Hf₂TcIr (Fm3̄m) | r2SCAN meta-GGA | enthalpy of formation -0.93 eV/atom
chalcopyrite AgGaS2 (I-42d) | strained cells' levels (r²SCAN, without spin-orbit coupling) | hole deformation potential Ξ_h 2.4 eV
La2Ti2O7 (Cmc21) | HSE06 hybrid DFT | volume 12.6 Å³ per atom; vs observed: La2Ti2O7 (P21): volume 12.65 Å³/atom (diffraction)
(110)-oriented SrCaTi₂O₆ surface (Cmcm) | r2SCAN meta-GGA | surface energy σ 1.22 J m-2
Bi₃Mo₂SbO₁₂ (P1) | r2SCAN meta-GGA | enthalpy of formation -1.73 eV/atom
γ-Ti₃O₅ | r²SCAN+U | ρ 4.26 g/cm3 | energy above the convex hull of competing phases 14 meV/atom; vs observed: density 4.35 g/cm³ (γ, monoclinic, X-ray density)
Mn3ZnN (Pm-3m) | DFT (PBEsol) | enthalpy of formation -0.27 eV/atom
Bi₂CuSe₃Cl (P2₁/m) | r²SCAN+rVV10 | net spin moment 0.00 μB per atom
gasparite-(La) (LaAsO₄) | HSE06 hybrid DFT | phonon thermal conductivity along a at room temperature from the BTE with HSE06 force constants 2.76 W/(m K) | phononic thermal conductivity κ_ph parallel to the crystallographic b axis at room temperature from the BTE at the HSE06 level 2.34 W/(m K) | phonon thermal conductivity along c at room temperature from Boltzmann transport calculations with the HSE06 hybrid functional 2.55 W/(m K) | Λ_50 at room temperature (phonon BTE, HSE06) 12.4 nm | average lattice thermal conductivity without isotope scattering at room temperature from the Boltzmann transport equation using HSE06 2.46 W/(m K) | relative weight of the four-phonon channel in the scattering of phonons that carry heat, from HSE06-based Boltzmann transport at room temperature 9.8 %
SrHfGeO5 (C2/c) | PBE0 (remark: without LO-TO splitting) | highest-frequency Γ mode without LO–TO splitting 875 cm-1
GdCrTeO₆ (P3̄1c) | r²SCAN+U | calculated E_g (direct) 3.26 eV | calculated energy gap including spin-orbit interaction 3.23 eV
Nb₁₃In₃ (Fm3̄), spin-orbit: if heavy | r2SCAN meta-GGA | r2SCAN electron-phonon resistivity at room temperature in the lowest-resistivity direction, including any SOC correction 142.23 micro-ohm cm | resistivity anisotropy ρ_max/ρ_min (r2SCAN, with any spin-orbit correction) 1.00 | Ziman resistivity ρ_e-ph at T = 77 K (r²SCAN plus SOC correction, if any) 24.37 micro-ohm cm | phonon-limited (1/ρ)(dρ/dT) at room temperature 0.355 % per K | Drude momentum relaxation time of electrons at room temperature in r2SCAN, with any spin-orbit coupling correction included 3.7 fs | r2SCAN plasma energy including any spin-orbit correction 3.04 eV
Sc₅Pd₂ (Cccm) | r2SCAN meta-GGA | enthalpy of formation -0.53 eV/atom
(011)-oriented ZrMoAl surface (Amm2) | r2SCAN meta-GGA | surface energy σ 2.18 J m-2
Cr₅O₁₂ (Pbcn) | r²SCAN+U | volume 11.9 Å³ per atom
Sr₃ZnIn (P2₁/m), spin-orbit: if heavy | phonons alone in r²SCAN, at 300 K | phonon-limited electrical resistivity at room temperature 89.71 micro-ohm cm | electronic mean free path ℓ at room temperature from r²SCAN, with any spin–orbit coupling correction included 3.7 nm